DFT results

According to PBE, alpha-SnO in P4/nmm (+3% biaxial strain in the (001) plane) (remark: doubtful: it includes the strain energy of another functional's geometry) has an energy difference ΔE with respect to the unstrained lattice of 5.339 meV atom⁻¹. At the HSE06@PBE level, alpha-berlinite (aluminium orthophosphate) (+6.75% shear strain between [0001] and [11-20]) shows a calculated bandgap energy of 7.3 eV. When unstrained AlPO4 (phase not stated) is measured, the optical gap is 8.1 eV. At the PBE+D3(BJ) level, InAlNSb in Pm, #6 (+1.6% biaxial strain in the (001) plane, other dimensions held) shows an electronic density of states near the Fermi level (within about 0.2 eV) of 0.298 states/eV per atom, an energy difference ΔE with respect to the unstrained lattice of 5.625 meV atom⁻¹ and a mean in-plane stress σ∥ (positive = tensile) of 2.845 GPa. According to PBEsol, ZrGe2Si3N8 in Pm, #6 has an average volume per atom of 12 Å³ per atom. According to PBE+D3(BJ), CsCNS in Pnma, #62 has a directionally averaged hole effective mass (harmonic mean) of 4.256 m0. According to LDA, MgZn7O8 in Pm has an effective mass of electrons of 0.18 m0. At the SevenNet-l3i5 (machine-learned potential) level, ordered W0.5Mo0.5Al5 in P312, #149 (+1% biaxial strain in the (10-10) plane) shows an energy difference ΔE with respect to the unstrained lattice of 1.399 meV atom⁻¹ and a mean in-plane stress σ∥ (positive = tensile) of 1.423 GPa. According to r2SCAN, HfGeSi4N8 in R3m, #160 (-3% biaxial strain in the (10-10) plane) has an effective mass of electrons of 0.39 m0. According to HSE06@PBE, ordered W0.5Mo0.5SSe in P-6m2, #187 (+1% biaxial strain in the (0001) plane) has a calculated bandgap energy of 1.2 eV. Experimentally, W0.5Mo0.5SSe (alloy, P63/mmc) has an optical gap of 1.74 eV (nanostructure, UV-Vis absorbance). According to MACE-MPA-0 (machine-learned potential), Ca4SeTe3 in P-4m2 (remark: without LO-TO splitting) has a maximum zone-center phonon frequency (no LO-TO splitting) of 210 1/cm. According to PBEsol, Li4In2GaAs in R-3m, #166 (+0.8% uniaxial strain along [11-20]) has an average volume per atom of 17 Å³ per atom. At the r²SCAN+rVV10 level, ordered In2S1.5Te1.5 in Immm, #71 (at 2 GPa) shows an electronic density of states near the Fermi level (within about 0.2 eV) of 0.413 states/eV per atom. According to rev-vdW-DF2, CdPbTeSe in P-6m2, #187 has a density of 5.671 g/cm3, an average distance from each atom to its closest neighbor of 2.817 Å, a lattice constant a of 4.996 Å, a unit cell dimension c of 14.25 Å and a Pb-site bond length averaged over the 4 nearest neighbours of 2.953 Å. According to PBE, Te2MoO9 in P4/mmm (at 7.5 GPa) has an electronic density of states near the Fermi level (within about 0.4 eV) of 0.149 states/eV per atom. At the PBE+D3(BJ) level, WMoSe3Te in P3m1 (-2.25% uniaxial strain along [1-100], other dimensions held) shows a calculated bandgap energy of 0.6 eV. According to SCAN, CsCl-type YAg has an average volume per atom of 23 Å³ per atom. In the lab, it shows a volume of 23.52 Å³/atom (diffraction). According to PET-OMAD-S (machine-learned potential), Ga13Ge2 in R-3m, #166 has a bulk modulus of 43 GPa. According to r2SCAN, ordered In0.4Ga0.6P0.4As0.6 in Imm2, #44 has an effective mass of electrons of 0.06 m0. According to PBE, VNiP in Pnma has a calculated gap between occupied and unoccupied bands at the sampled k-points (may overestimate the band gap, reported as 0 below 0.1 eV) of 0.00 eV. According to PBEsol, WIrCoAl in P4mm, #99 (remark: doubtful) has a (ρλ)_c of 16.12 10⁻¹⁶ Ω m². At the PBE level, vanadium(V) sulfide (V2S5) in Pmmn, #59 (at 1.5 GPa) shows an enthalpy with the Cmmm phase taken as zero of -82.27 meV atom⁻¹. According to PBEsol, lanthanum orthotantalate (LaTaO4) in P2/c, #13 has a calculated smallest valence-to-conduction band gap at the same k-point of 4.152 eV. At the GW (G0W0@PBEsol) level, ordered In0.5Al0.5P0.5As0.5 in Pmm2, #25 shows a calculated smallest valence-to-conduction band gap at the same k-point of 1.773 eV. At the PBEsol level, MgInAlO4 in R3m, #160 (+1.2% uniaxial strain along [0001]) shows an average volume per atom of 11 Å³ per atom.